DFT results

G0W0 from r2SCAN run on zinc-blende ZnSe (F-43m) finished: calculated band gap by G0W0 to which the spectrum is moved = 2.82 eV [measured: band gap 2.58 eV (sphalerite, at Γ)]
G0W0 from r2SCAN run on Sr6HfO8 (Fm-3m, No. 225), gap: G0W0, wavelength: 193, thickness: 500 finished: calculated band gap by G0W0 to which the spectrum is moved = 5.79 eV
G0W0 from r2SCAN run on Cd2ZnSe2S (Cmc21) finished: calculated band gap by G0W0 to which the spectrum is moved = 2.26 eV, calculated band gap by G0W0 = 2.26 eV
G0W0 from r2SCAN run on Mg2ZnS3 (Cmc2_1, No. 36) finished: calculated band gap by G0W0 to which the spectrum is moved = 4.97 eV, calculated band gap by G0W0 = 4.97 eV
G0W0 from r2SCAN run on Na2MgSnTe4 (C2, No. 5) finished: calculated band gap by G0W0 to which the spectrum is moved = 2.20 eV, calculated band gap by G0W0 = 2.20 eV
G0W0 from r2SCAN run on double perovskite strontium magnesium tungstate (I4/m, No. 87), gap: G0W0, wavelength: 365, thickness: 500 finished: calculated band gap by G0W0 to which the spectrum is moved = 5.07 eV [measured: optical gap 3.6 eV (at room temperature, from the onset of optical absorption)]
G0W0 from r2SCAN run on Mg2HgZnSe4 (I-42m, No. 121) finished: calculated band gap by G0W0 to which the spectrum is moved = 2.55 eV, calculated band gap by G0W0 = 2.55 eV
G0W0 from r2SCAN run on Sb2Te2S (R-3m, No. 166) finished: calculated band gap by G0W0 to which the spectrum is moved = 0.49 eV, calculated band gap by G0W0 = 0.49 eV
G0W0 from r2SCAN run on Sr2TmTaO6 (Imm2), gap: G0W0, wavelength: 193, thickness: 500 (remark: 4f levels left out) finished: calculated band gap by G0W0 to which the spectrum is moved = 5.81 eV